Formula & Symmetry & Case & experiment & Theory & Volume [Å3/atom] \\
\hline
TiNbGe & P4/nmm & - & - & GGA-PBEsol & 16 \\
La$_3$ZnCd & No. 63 & - & - & HISS & 32 \\
MgTa$_2$C & No. 194 & - & - & r²SCAN & 16 \\
MgCdSeS & No. 9 & - & - & r2SCAN+D4 & 25 \\
Li3H3As2 & Pm & - & - & N12 & 16 \\
tetragonal BaTiO3 & P4mm & -0.8% biaxial strain in the (110) plane & unstrained BaTiO3 (P4mm): volume 12.86 Å³/atom (diffraction) & GGA-PBEsol & 13 \\
Ga5P4Sb & Imm2 & -0.5% biaxial strain in the (100) plane & - & r²SCAN & 22 \\
aluminium phosphide & No. 136 & (100) biaxial strain, ε = +1.5% & - & SevenNet-0 (machine-learned potential) & 22 \\
WPt$_3$ & No. 139 & P = 5 GPa & - & optB86b-vdW & 15 \\
RbCdClBr2 & P21/m & - & - & DFT-LDA & 30 \\
MgCd$_2$HgTe$_4$ & No. 156 & - & - & PET-MAD-S 1.6+D3(BJ) (machine-learned potential) & 34 \\
ordered AlP$_{0.5}$Sb$_{0.5}$ & No. 160 & P = 2 GPa & - & GGA-PBEsol & 24 \\
Sr3TiAl2O9 & P-3m1 & +0.5% biaxial strain in the (0001) plane & - & r²SCAN & 11 \\
titanium(IV) sulfide & No. 186 & (0001) biaxial strain, ε = +2.4% & unstrained TiS2 (C2/m): volume 39.12 Å³/atom (diffraction) & HSE06+D3(BJ) & 19 \\
MgPbCdZnTe$_4$ & No. 10 & - & - & GGA-PBEsol & 28 \\
Rb$_2$Cs$_2$ThO$_4$ & No. 12 & - & - & r2SCAN+D4 & 24 \\
Ti$_5$HfN$_6$ & No. 164 & - & - & HISS & 10 \\
CaLaPd & No. 107 & - & - & BLYP & 31 \\
Lu$_2$Al$_2$GaN$_5$ & No. 166 & - & - & optB88-vdW & 11 \\
TiRhNi$_2$ & No. 139 & - & - & GGA-PBEsol & 12 \\
ZrMoSi & P-62m & - & - & GGA-PBEsol & 16 \\
cobalt phosphosulfide & No. 198 & - & - & GGA-PBEsol & 13 \\
zinc telluride & - & P = 6 GPa & ZnTe (F-43m) at ambient pressure: volume 28.08 Å³/atom (diffraction) & AFQMC & 26 \\
K$_2$AuBr$_3$Cl & No. 38 & - & - & r²SCAN & 33 \\